First-principles data

## Tl2TeCl6 (#225), +2% uniaxial strain along [001], other dimensions held
PBE0@PBE results
calculated smallest direct gap: 4.040 eV

## NaAg2PS4 (#121), -1.2% uniaxial strain along [001]
PBEsol results
calculated smallest direct gap: 2.047 eV

## 4H-germanium (#194)
r²SCAN results
calculated smallest direct gap: 0.256 eV

## CdZnTe2 (#115)
GW (G0W0 from PBE) results
calculated smallest direct gap: 1.439 eV

## Li2SrCdSb2 (Pmc21)
HSE06+D3(BJ) results
calculated smallest direct gap: 1.063 eV

## 3C-SiC (F-43m), at 10 GPa
GW (G0W0 from PBE) results
calculated smallest direct gap: 5.666 eV
measured: SiC (3C, F-43m) at ambient pressure: smallest direct gap 6.0 eV (298 K)

## Cd3ZnS4 (Pm), +0.5% biaxial strain in the (001) plane
HSE06@PBE results
calculated smallest direct gap: 2.190 eV

## Ba2ZrTiO6 (#123), +1.5% uniaxial strain along [110]
PBE0 results
calculated smallest direct gap: 4.100 eV

## Y8O8STe3 (P4/mmm)
HSE06@PBE results
calculated smallest direct gap: 2.531 eV

## Al4As3PO16 (I-4), +1.5% uniaxial strain along [001]
HSE06@PBE results
calculated smallest direct gap: 6.278 eV

## Ga2AlN3 (P3m1), -0.75% biaxial strain in the (0001) plane
HSE06@PBE results
calculated smallest direct gap: 3.730 eV
measured: Ga2AlN3 (alloy, P63mc): band gap 4.09 eV (film, photoluminescence peak)

## Y2HfGeO7 (Cm), at 5 GPa
r²SCAN+rVV10 results
calculated smallest direct gap: 3.088 eV

## Pb2GaSbO6 (P4/mmm), +0.75% uniaxial strain along [110]
HSE06@PBE results
calculated smallest direct gap: 1.867 eV

## wurtzite AlN (P63mc), -0.75% uniaxial strain along [11-20]
PBE results
calculated smallest direct gap: 4.046 eV
measured: unstrained AlN (wurtzite, P63mc): band gap 6.0 eV (300 K)

## MgCdCl4, isolated sheet
HSE06@PBE results
calculated smallest direct gap: 5.539 eV

## Cd4S2SeTe (#156)
HSE06 results
calculated smallest direct gap: 0.792 eV